{"formula": "AlSb", "sg": "F-43m", "case": "+1.5% biaxial strain in the (111) plane", "lab value": "unstrained AlSb (zincblende, F-43m): smallest direct gap 2.2 eV (300 K)", "xc": "GW (G0W0@PBE)", "calculated Eg^dir [eV]": 1.890}
{"formula": "CaCdCo4O8", "sg": "F-43m", "case": "at 20 GPa", "xc": "DFT-PBE", "remark": "doubtful", "calculated band-gap energy [eV]": 0.69}
{"formula": "wurtzite InN", "sg": "P63mc", "lab value": "volume 15.39 Å³/atom (diffraction)", "xc": "GFN1-xTB (tight binding)", "mean atomic volume [Å³ per atom]": 17.4}
{"formula": "Mn3AlC", "sg": "Pm-3m", "case": "no spin", "lab value": "Mn3AlC (Pm-3m): a = 3.869 Å (powder, X-ray diffraction)", "xc": "DFT-PBEsol", "cell parameter a [Å]": 3.738, "density [g/cm3]": 6.481, "mean nearest-neighbor separation [Å]": 2.024}